Simulation summary

1. Zn₃HgSeTe₃ (space group R3m): PET-OMat-S (machine-learned potential) mean atomic volume 30 Å3/atom
2. W₆RuPt (space group P4/mmm): DFT (PBEsol) mean atomic volume 15 Å3/atom
3. WSTe (space group P3̄m1), P3̄m1-ordered, unlike-pair fraction 10%: SevenNet-l3i5+D3(BJ) (machine-learned potential) mean atomic volume 21 Å3/atom
4. cubic perovskite LiWO₃ (space group Pm3̄m): DFT (PBEsol) mean atomic volume 11 Å3/atom
5. Ru5Rh (space group Pmm2), -1% biaxial strain in the (001) plane: PET-OMat-S (machine-learned potential) mean atomic volume 14 Å3/atom
6. In₅PSb₄ (space group R3m), uniaxial strain ε = -2.25% along [0001]: DFT (PBE) mean atomic volume 34 Å3/atom
7. titanium dioxide-II (space group Pbcn), uniaxial strain ε = -0.5% along [001]: DFT-LDA mean atomic volume 10 Å3/atom; vs experiment: unstrained TiO2 (P42/mnm): volume = 10.38 Å³/atom (diffraction)
8. GeSb₂Se₂Te₂ (space group R3̄m), (0001) plane strained biaxially by -3%: PET-OMat-S (machine-learned potential) mean atomic volume 27 Å3/atom
9. ilmenite-type manganese metagermanate, uniaxial strain ε = +2% along [0001]: rigid-ion Morse (force field) mean atomic volume 11 Å3/atom; vs experiment: unstrained MnGeO3 (Pbca): volume = 12.07 Å³/atom (diffraction)
10. CoPt₂Ni₉ (space group Cmmm): DFT (PBE) mean atomic volume 12 Å3/atom
11. CuAu-ordered Ga2AsSb (space group P-4m2), -2.4% biaxial strain in the (001) plane: DFT (PBEsol) mean atomic volume 25 Å3/atom
12. Al₇PAs₆ (space group Imm2), (001) plane strained biaxially by -0.5%: PET-OMat-S (machine-learned potential) mean atomic volume 23 Å3/atom
13. CdZnSc4O8 (space group F-43m): DFT (PBEsol) mean atomic volume 12 Å3/atom
14. GaBN₂ (space group P6̄m2): rev-vdW-DF2 mean atomic volume 12 Å3/atom
15. HgS (mercury sulfide) (space group P6₃mc), initial symmetry P63mc, configuration 1: Stillinger-Weber (force field) mean atomic volume 25 Å3/atom; vs experiment: HgS (F-43m): volume = 25.05 Å³/atom (diffraction)
16. KInSe2 (space group I-42d): DFT (PBE) mean atomic volume 34 Å3/atom; vs experiment: KInSe2 (C2/c): volume = 31.17 Å³/atom (diffraction)
17. GaInBN₃ (space group P3m1): rev-vdW-DF2 mean atomic volume 12 Å3/atom
18. WNb₃Se₇Te (space group P3m1), (0001) plane strained biaxially by +0.75%: GFN1-xTB (tight binding) mean atomic volume 18 Å3/atom
19. LaIrSi-type BaPtAs: PET-OMAD-S (machine-learned potential) mean atomic volume 25 Å3/atom
20. Pb₅SnS₄Se₂ (space group C2/m): DFT (PBE) mean atomic volume 28 Å3/atom
21. Cu3Au-type TiPt₃: r2SCAN meta-GGA mean atomic volume 15 Å3/atom; vs experiment: volume = 14.80 Å³/atom (diffraction)
22. IrNiSi₄ (space group R3̄m): MACE-MPA-0 (machine-learned potential) mean atomic volume 15 Å3/atom
23. CrMoC₂ (space group P4/mmm): DFT (PBEsol) mean atomic volume 9 Å3/atom
24. LaRhAs (space group I4₁md): DFT (PBEsol) mean atomic volume 21 Å3/atom; vs experiment: volume = 21.84 Å³/atom (diffraction)